Computed values

crystal, space group, system, theory, remark, result, experiment
Ge3S2Te4, P3m1, +0.5% biaxial strain in the (0001) plane, LDA, -, DOS near EF (about ±0.2 eV) 0.666 states/eV per atom, -
cubic KYbBr3, Pm-3m, under biaxial strain of +1.5% in the (111) plane, r2SCAN, -, effective mass of electrons 0.39 m₀, -
Sr2RhPtSi2, P-4m2, on the lattice of Sr2RhCoSi2, r2SCAN, -, DOS near EF (about ±0.2 eV) 0.329 states/eV per atom, -
triclinic CdGa2S2Se2, P1, -, PBEsol, without LO-TO splitting, highest phonon wavenumber at q = 0 (without LO–TO splitting) 341 cm^-1, -
tetragonal Pd2CuSn, P4/mmm, 6 GPa, PBEsol, -, DOS near EF (about ±0.2 eV) 0.368 states/eV per atom; Fermi-surface average of vF 7.258 10⁵ m/s, -
tetragonal ordered PbS0.5Se0.5, P4/nmm, -, rev-vdW-DF2, -, volume per atom 27.9 Å^3/atom, -
rhodochrosite (manganese carbonate), -, -1% [0001] uniaxial strain, r2SCAN, -, effective mass of electrons 1.34 m₀, -
orthorhombic ordered BaHf0.5Zr0.5F6, C222, "(100)-plane biaxial strain: +1.5%, cell clamped out of plane", r2SCAN, doubtful, directional harmonic mean hole mass ⟨1/mh*⟩⁻¹ 1.891 m₀, -
Nb11W, Immm, -0.75% uniaxial strain along [010], r2SCAN, -, DOS near EF (about ±0.4 eV) 1.268 states/eV per atom; energy relative to the unstrained structure 0.213 meV atom⁻¹; applied uniaxial stress (σ > 0 for tension) -0.426 GPa, -
tetragonal dizirconium silicide, I4/mcm, -0.75% [001] uniaxial strain, LAK, -, DOS near EF (about ±0.2 eV) 0.412 states/eV per atom, -
orthorhombic MgCu2SiSe4, Pmn2_1, under biaxial strain of +1.5% in the (010) plane, r2SCAN, -, volume per atom 22.3 Å^3/atom, "unstrained MgCu2SiSe4 (Pmn21): volume = 21.98 Å³/atom (293 K, diffraction)"
tetragonal Rh2CoAs, I4/mmm, -, PBEsol, -, lowest optical-branch frequency at the BZ center (negative for an imaginary mode) 87.74 cm^-1, -
Ru2PtAl3, P4/mmm, at 20 GPa, HSE12, -, DOS near EF (about ±0.2 eV) 0.163 states/eV per atom, -
KNi2Se2, I4/mmm, -, PBEsol+DMFT, -, maximum long-time d-shell magnetic moment in the paramagnetic phase 0.257 μ_B; maximum equal-time d-shell moment 1.054 μ_B; effective mass enhancement 1.734, -
trigonal zirconium molybdate, P-3m1, 4.5 GPa, SCAN+rVV10, -, calculated Eg 3.41 eV, -
tetragonal Sc2MnAgC, P4/mmm, -, PBEsol, not the ground state, DOS near EF (about ±0.2 eV) 0.940 states/eV per atom; spin polarization around the Fermi energy -48.30 %; largest atomic spin magnetic moment 1.578 μ_B; orbital moment m_orb of the most strongly magnetic element 0.022 μ_B; Hill shear modulus 66.28 GPa; VRH-averaged elastic modulus E 163.4 GPa, -
GaAl2Se3, C2/m, -, r2SCAN+D3(BJ), doubtful, effective mass of electrons 0.56 m₀, -
tetragonal SrNi2F8, I422, -, r2SCAN, -, net magnetization 0.18 μB/atom, -
rhombohedral Rh2Pd3, R-3m, +1.6% [1-100] uniaxial strain, PET-OMat-S (machine-learned potential), -, energy relative to the unstrained structure 2.243 meV atom⁻¹; applied uniaxial stress (σ > 0 for tension) 3.019 GPa, -
BaAg2HfTeS2Se, P1, -, EV93, -, calculated Eg^dir 1.950 eV, -
MnCo2Pt8, C2/m, on the lattice of MnCo2Ni8, PBEsol+DMFT, -, calculated Eg 0.00 eV, -
rhombohedral Na5H4F, R-3m, under biaxial strain of -0.5% in the (0001) plane, vdW-DF, -, effective mass of electrons 0.53 m₀, -
Zn4S2SeTe, P3m1, +2% uniaxial strain along [0001], Stillinger-Weber (force field), -, volume per atom 23.2 Å^3/atom, -
rocksalt aluminum nitride, -, -2% [110] uniaxial strain, HSE06+BSE, -, BSE refractive index at 589 nm 2.354, unstrained AlN (phase not stated): refractive index = 2.2 (visible light)